Computed values

## BiAu2AgMg4 (P4/mmm, tetragonal)
r2SCAN results
electrical resistivity due to phonon scattering at room temperature along the least resistive direction: 10.71 uOhm cm
electrical resistivity anisotropy ratio (max/min): 1.94
Ziman resistivity ρ_e-ph at T = 77 K (r²SCAN): 2.88 uOhm cm
r2SCAN phonon-limited TCR at room temperature: 0.34 % per K
Drude momentum relaxation time at room temperature calculated with r²SCAN: 7.5 fs
intraband plasma energy at the r2SCAN level: 7.14 eV

## B8S15 (Cm, monoclinic)
r²SCAN with independent particles and HSE06's gap results
IPA optical dielectric constant: 3.24
Abbe number (ν_d): 12.9
polarization anisotropy of the absorption onset: 0.16 eV
optical absorption coefficient α at 589 nm: 0.00 per μm

## K2TeBr2Cl4 (I4/m, tetragonal)
DD-r²SCANH with spin-orbit coupling results
computed bandgap: 3.80 eV

## Ta4BC3 (Cmcm, orthorhombic)
r²SCAN+rVV10, from the Fermi surface results
average unscreened plasma frequency: 4.88 eV

## In4SiP (P-3m1, trigonal)
PBEsol results
total magnetic moment per atom: 0.00 μ_B/atom

## NaPb6S7 (R-3)
r2SCAN results
ρ_calc: 6.89 g/cm3
cohesive energy: 3.47 eV/atom
electronic density of states at the Fermi level N(E_F): 0.378 per eV per atom

## FePaSb (F-43m, cubic)
r2SCAN results
total magnetic moment per atom: 0.00 μ_B/atom

## Tc2WTi (Fm-3m, cubic)
r2SCAN results
average volume per atom: 14.9 A^3/atom

## Li2BiSe2Br (P-3m1)
PBEsol results
fraction of the positive thermal expansion canceled by negative-Grüneisen modes at room temperature (PBEsol): 0.0 %
PBEsol adiabatic pressure derivative of temperature (∂T/∂p)_S at room temperature: 17.5 K/GPa

## Na2PbSnF6 (R3)
HSE06 results
computed bandgap: 4.90 eV

## NiAs-type ZrTe (P6_3/mmc, hexagonal)
r2SCAN results
ρ_calc: 7.53 g/cm3
decomposition energy (negative if stable): 82 meV per atom
cohesive energy: 4.94 eV/atom
electronic density of states at the Fermi level N(E_F): 0.38 per eV per atom

## Hg2BiTlTe4 (P-3m1, trigonal)
r²SCAN+rVV10 results
average volume per atom: 35.1 A^3/atom

## half-Heusler SnNiTh, temperature: 300
Boltzmann equation in PET-OMat (on a structure that the potential relaxed and DFT didn't) results
phonon mean-free-path at a normalised accumulated thermal conductivity of 0.5 at room temperature (Peierls–Boltzmann equation, ML interatomic potential): 28.5 nm

## B20 PtAl (P213)
r2SCAN results
minimum directional plasma frequency: 2.91 eV
max. eigenvalue of the ω_p tensor: 2.91 eV
root mean square Fermi velocity: 5.85 10⁵ m/s
ρλ figure of merit: 37.0 10⁻¹⁶ Ω m²
resistivity × electron MFP, best axis: 37.0 10⁻¹⁶ Ω m²
ρ_0λ along the worst transport axis: 37.0 10⁻¹⁶ Ω m²

## NbAu3Te4 (P-43m, cubic)
HSE06 results
computed minimum direct band gap: 1.79 eV

## Mo2Sb3O12B (P1, triclinic), gap: G0W0, wavelength: 589, thickness: 500
r²SCAN with independent particles and G0W0's gap, at long wavelengths results
index of refraction n(λ → ∞) at the independent-particle level: 2.05
static birefringence Δn (IPA): 0.106

## BaMg5In2Te (I4/mmm)
r²SCAN+rVV10, for the best-conducting or the mean polarisation results
lowest plasmon resonance energy (max-conductivity or avg. polarization): 11.18 eV

## PbRa2F6 (Imm2, orthorhombic)
HSE06 results
enthalpy of formation: -3.40 eV/atom

## NiNdAs (P6_3/mmc, hexagonal), compare: mixture
LDA results
remark: 4f levels left out
LDA equilibrium volume: 18.51 A^3/atom
energy of formation ΔE_f (DFT-LDA): -1.084 eV/atom

## CuTmO3 (R3c, rhombohedral)
PBEsol, harmonic results
lowest Γ-point optical phonon frequency (PBEsol, negative if imaginary): 113 1/cm
highest zone-centre vibrational frequency in PBEsol neglecting LO–TO splitting: 597 1/cm
minimum phonon wavenumber over wave vectors that double the unit cell (DFT-PBEsol, negative when imaginary): 48 1/cm
largest imaginary phonon frequency from PBEsol (shown as negative, 0 if none): 0 1/cm
PBEsol highest phonon frequency ω_max: 597 1/cm
⟨ω_ph⟩ from PBEsol: 313 1/cm

## CuI (P6_3/mmc, hexagonal)
optB86b-vdW results
average volume per atom: 27.4 A^3/atom
experiment: CuI (F-43m): volume 29.08 Å³/atom (diffraction)

## TaMoSe2S2 (P-6m2)
PBEsol results
electrical resistivity due to phonon scattering at room temperature along the least resistive direction: 136.06 uOhm cm
electrical resistivity anisotropy ratio (max/min): 3.25
resistivity of a square wire of width 8 nm at room temperature: 159.5 uOhm cm

## NaSbSe2 (C2/c, monoclinic)
r2SCAN results
total magnetic moment per atom: 0.00 μ_B/atom

## AuCsS (Cmcm, orthorhombic)
G0W0 with the Bethe-Salpeter equation (from r²SCAN) results
remark: estimated for the indirect exciton, with the direct one at 3.24 eV
computed G0W0+BSE optical gap: 2.99 eV